Task: estimate the DFT-PBEsol result for the Ga2AlNP2(11-20) surface (No. 156) (film 5.5 angstroms in thickness).
Answer: EA 4.8 eV

Task: estimate the DFT-r2SCAN result for the AgO4I(100) surface (No. 121) (film 10.4 angstroms in thickness).
Answer: EA 6.3 eV

Q: What does PBE+rVV10L give for an isolated sheet of α-GeSe (4-layer-thick film)?
A: The EA is 3.7 eV.
As measured, GeSe (Pnma) has an electron affinity of 4.27 eV (ionisation energy less the band gap).

Q: What does DFT-PBE give for the wurtzite GaSb(11-20) surface (film 10.8 angstroms in thickness)?
A: The EA is 3.6 eV.
Experiment gives GaSb (F-43m) an electron affinity of 4.06 eV (approximate value).

Task: estimate the vdW-DF-cx result for the PbSnSSe(11-20) surface (No. 160) (film 4.2 angstroms in thickness).
Answer: EA 3.3 eV

Q: What does HSE06@PBE give for the ordered Hg0.25Zn0.75S(11-20) surface (No. 156) (film 5.8 angstroms in thickness)?
A: The EA is 3.6 eV.

Task: estimate the DFT-PBEsol result for the (010) surface of In3AlGaAs5 (Cm) (8.4 Å film).
Answer: EA 4.0 eV

Task: estimate the DFT-r2SCAN result for the (100) surface of AlNO4 (P21) (11.6 Å film).
Answer: EA 5.4 eV

Q: What does DFT (LDA) give for a thin film exposing the (110) face of mercury telluride HgTe (thickness: approx. 7 Å)?
A: The EA is 4.4 eV.

Task: estimate the r2SCAN+rVV10 result for an isolated sheet of rhombohedral Bi2Se3 (2-layer-thick film).
Answer: EA 5.1 eV

Q: What does DFT-PBEsol give for the (100) surface plane of magnesium nickel fluoride MgNiF4 (No. 65) (film 6.6 angstroms in thickness)?
A: The EA is 6.6 eV.

Task: estimate the HSE03 result for the (11-20) surface of In3As2Sb (P3m1) (8.8 Å film).
Answer: EA 3.8 eV

Q: What does DFT-PBE give for the In3Ga2PAs4(100) surface (No. 44) (film 8.4 angstroms in thickness)?
A: The EA is 4.0 eV.

Q: What does DFT-PBEsol give for the (001) surface plane of calcium iodide CaI2 (No. 58) (film 6.8 angstroms in thickness)?
A: The EA is 2.4 eV.

Q: What does DFT-r2SCAN give for an isolated sheet of GeBrI (No. 156) (3-layer-thick film) (remark: doubtful)?
A: The EA is 3.5 eV.

Q: What does PBE+D3(BJ) give for an isolated sheet of gallium selenide GaSe (No. 187) (4-layer-thick film)?
A: The EA is 4.1 eV.
In experiments on GaSe (phase not stated), the electron affinity is 3.35 eV.